{"formula": "MgCuAl4", "sg": "C2/m, monoclinic", "xc": "MACE-MPA-0 (machine-learned potential)", "B0 [GPa]": 77}
{"formula": "ordered Sc0.4In0.2Al0.4N", "sg": "C2/m, monoclinic", "xc": "DFT (PBEsol)", "calculated Eg (direct) [eV]": 1.962}
{"formula": "CsPbO6I", "sg": "P312, trigonal", "xc": "HSE06 hybrid DFT", "calculated bandgap energy [eV]": 3.07}
{"formula": "Sr2ZnSbBi", "sg": "Cmc21, orthorhombic", "xc": "r2SCAN meta-GGA", "calculated density [g cm⁻³]": 5.742, "mean NN distance [angstrom]": 3.036, "unit-cell parameter a [angstrom]": 4.728, "b-axis length [angstrom]": 17.85, "cell parameter along the c axis [angstrom]": 7.833, "avg. NN distance (Sb) [angstrom]": 2.858}
{"formula": "ordered Mg0.4Zn0.6Se", "sg": "R3m, rhombohedral", "case": "at the lattice parameters of Mg2Zn3S5", "xc": "r2SCAN+D3(BJ)", "average electronic part of the relative permittivity": 5.453, "long-wavelength refractive index n∞ averaged over polarisation directions": 2.335, "birefringence (ne − no)": -0.033}
{"formula": "B3Al2P4As", "sg": "R3m", "xc": "DFT (PBEsol)", "cell volume per atom [A^3/atom]": 15.1}
{"formula": "CaAuH3", "sg": "R3m, rhombohedral", "xc": "DFT (PBEsol)", "cell volume per atom [A^3/atom]": 12.0}
{"formula": "anatase TiO2", "case": "+2% biaxial strain parallel to (100)", "xc": "PET-MAD-S 1.6 (machine-learned potential)", "cell volume per atom [A^3/atom]": 11.6, "experiment": "unstrained TiO2 (I41/amd): volume = 11.36 Å³/atom (diffraction)"}
{"formula": "ordered Sn0.75Ge0.25Se", "sg": "Cm, monoclinic", "xc": "HSE06 hybrid DFT", "calculated bandgap energy [eV]": 1.17}
{"formula": "Mo2Co2PtNi", "sg": "P4/mmm, tetragonal", "xc": "r2SCAN+rVV10", "D(E) averaged from about 0.2 eV below to about 0.2 eV above EF [states/eV per atom]": 0.844}
{"formula": "ordered Sr0.8Ba0.2S", "sg": "I4/mmm, tetragonal", "case": "at the lattice parameters of Sr4PbS5", "xc": "WC", "calculated Eg (direct) [eV]": 2.112}
{"formula": "CaMnF6", "sg": "R-3m, rhombohedral", "xc": "DFT (PBEsol)", "electron effective mass [m0]": 4.76}
{"formula": "GdIr", "sg": "P63/mmc", "xc": "HSE06 hybrid DFT", "net magnetization [μB per atom]": 3.59}
{"formula": "Al4GeO8", "sg": "C2/m, monoclinic", "case": "-2% [100] uniaxial strain", "xc": "DFT (PBEsol)", "softest optical mode frequency at q = 0 (negative if unstable) [1/cm]": 167.9, "average electronic part of the relative permittivity": 3.272, "long-wavelength refractive index n∞ averaged over polarisation directions": 1.809}
{"formula": "Ge2S3Se", "sg": "P-3m1", "xc": "r2SCAN meta-GGA", "electron effective mass [m0]": 0.38}
{"formula": "LiZrRuP", "sg": "F-43m, cubic", "xc": "PET-OMAD-S (machine-learned potential)", "heat of formation [eV per atom]": -0.62}
{"formula": "β-SrGeP2O8", "xc": "DFT-LDA", "cell volume per atom [A^3/atom]": 11.6, "experiment": "SrGeP2O8 (C2/c): volume = 12.17 Å³/atom (293 K, diffraction)"}
{"formula": "Nb3Ru", "sg": "Pm-3n, cubic", "xc": "HSE06 hybrid DFT", "calculated bandgap energy [eV]": 0.00}
{"formula": "CoNiAg", "sg": "I4mm, tetragonal", "xc": "DFT (PBEsol)", "D(E) averaged from about 0.2 eV below to about 0.2 eV above EF [states/eV per atom]": 0.917, "Fermi velocity averaged over the Fermi surface [10⁵ m/s]": 2.860, "spin polarization near the Fermi level [%]": -66.72, "G_VRH [GPa]": 71.22, "Young's modulus (Voigt–Reuss–Hill average) [GPa]": 187.9, "highest spin magnetic moment among all atomic sites [μB]": 1.748}
{"formula": "ordered Al0.25In0.5Ga0.25OF", "sg": "Cm, monoclinic", "xc": "r2SCAN meta-GGA", "G_VRH [GPa]": 30.06, "Young's modulus (Voigt–Reuss–Hill average) [GPa]": 83.51, "highest Γ-point phonon frequency of the simulation cell [1/cm]": 763.8, "VRH Poisson's ratio": 0.389, "speed of sound (longitudinal, polycrystalline) [km/s]": 5.850, "S-wave velocity of the polycrystalline material [km/s]": 2.492}
{"formula": "ordered BeS0.5Te0.5", "sg": "I-42d, tetragonal", "xc": "DFT (PBEsol)", "hole conductivity effective mass (directional harmonic mean) [m0]": 0.527, "G_VRH [GPa]": 51.84, "Young's modulus (Voigt–Reuss–Hill average) [GPa]": 126.6, "C11 [GPa]": 125.4, "C12 [GPa]": 49.50}
{"formula": "LaRu2GeP", "sg": "I4mm, tetragonal", "case": "-1% biaxial strain parallel to (001)", "xc": "vdW-DF-C09", "cell volume per atom [A^3/atom]": 17.4}
{"formula": "SrSnO3", "sg": "Cmcm", "case": "+1.6% uniaxial strain along [100]", "xc": "DFT (PBEsol)", "cell volume per atom [A^3/atom]": 13.3, "experiment": "unstrained SrSnO3 (Pnma): volume = 13.13 Å³/atom (diffraction)"}
{"formula": "Cd2Al2Se5", "sg": "P-3m1, trigonal", "case": "at the lattice parameters of Mg2Al2Se5", "xc": "HSE12s", "calculated Eg (direct) [eV]": 1.624}